First-principles data

- CoHf2N [Cmcm], under uniaxial strain of -0.8% in the [010] direction: GGA-PBEsol volume per atom 13.5 A^3/atom
- ScGa4N5 [I4/m]: r²SCAN volume per atom 9.8 A^3/atom
- PtKCsC2 [P3m1]: PET-OMat-S (machine-learned potential) volume per atom 27.7 A^3/atom
- InTiHf3 [Imm2], under uniaxial strain of +2% in the [100] direction: N12 volume per atom 20.6 A^3/atom
- AgCd2GaO4 [I-42m]: r2SCAN+rVV10 volume per atom 14.6 A^3/atom
- Ba5SSe4 [Immm]: optPBE-vdW volume per atom 36.2 A^3/atom
- Ba3SnO4 [I4/mmm]: optB88-vdW volume per atom 20.3 A^3/atom
- In2Au [Fm-3m], under uniaxial strain of +0.8% in the [111] direction: r²SCAN volume per atom 23.7 A^3/atom; vs lab value: unstrained In2Au (Fm-3m): volume = 22.91 Å³/atom (diffraction)
- Ga2Sc4Ca4O13 [I-42m]: GGA-PBEsol volume per atom 17.0 A^3/atom
- Ag3K3Sb2 [R-3m]: GGA-PBEsol volume per atom 29.9 A^3/atom
- VZr5 [C2/m]: r²SCAN volume per atom 21.5 A^3/atom
- Zr2YB6 [P6/mmm]: optB86b-vdW volume per atom 10.8 A^3/atom
- TaCaP2 [R-3m]: PET-OMAD-S (machine-learned potential) volume per atom 18.7 A^3/atom
- cubic double perovskite MnSr2TeO6: HSE12s (remark: not the ground state) volume per atom 12.8 A^3/atom
- AuCsO [Cmcm]: MACE-MPA-0 (machine-learned potential) (remark: doubtful: it relaxed to a cell whose proportions differ from the given one's by over 8%) volume per atom 33.5 A^3/atom; vs lab value: AuCsO (I4/mmm): volume = 26.54 Å³/atom (diffraction)
- Bi3InSb4O12 [P1]: GGA-PBEsol volume per atom 16.8 A^3/atom
- MoV [Cmmm]: mBEEF volume per atom 14.2 A^3/atom
- Al4CN2O [I-42m]: BEEF-vdW volume per atom 11.1 A^3/atom
- ordered Zn0.5Hg0.5Se0.5Te0.5 [P3m1], -3% (001) biaxial strain: r²SCAN volume per atom 27.8 A^3/atom
- SbSeCl [P3m1]: rVV10 volume per atom 28.6 A^3/atom
- Al3InSc2N6 [P-3m1], -0.8% (0001) biaxial strain: r²SCAN volume per atom 9.9 A^3/atom
- HgSnCs2Cl6 [R-3]: HSEsol volume per atom 31.0 A^3/atom
- GeSi2 [Imma], pressurized to 6 GPa: LDA volume per atom 19.4 A^3/atom
- Al2InN3 [P3m1]: WC volume per atom 12.1 A^3/atom